Simulation summary

* SnSe2 (Fd-3m), (001) surface, 8.3 Å film: PBE ionization potential 5.65 eV
* trigonal NiCuAl₃ (No. 164), lithium dopant on a copper site, sublattice concentration 1/6: rev-vdW-DF2 density of states within about 0.4 eV of the Fermi level 0.204 states/eV per atom
* simple cubic Bi (Pm-3m): PET-OMat-S (machine-learned potential) volume 35.3 Å³ per atom [experimental value: Bi (R-3m): volume = 35.07 Å³/atom (78 K, diffraction)]
* WN2 (P-6m2): HSEsol computed band gap 1.65 eV
* monoclinic BiSbSeTe₂ (No. 10): PET-OMAD-S+D3(BJ) (machine-learned potential) energy of formation -0.24 eV per atom
* Cd3Hg3STe5 (Cm), Cu substituting for Hg (site 1 of 3), 1 in 9: PBEsol substitution energy 0.54 eV
* rhombohedral GeSb₂STe₃ (No. 160): LDA energy of formation -0.15 eV per atom
* PdSn, (010) slab, ~8 Å thick, outermost Pd replaced by Au: PBE density of states within about 0.2 eV of the Fermi level 0.412 states/eV per atom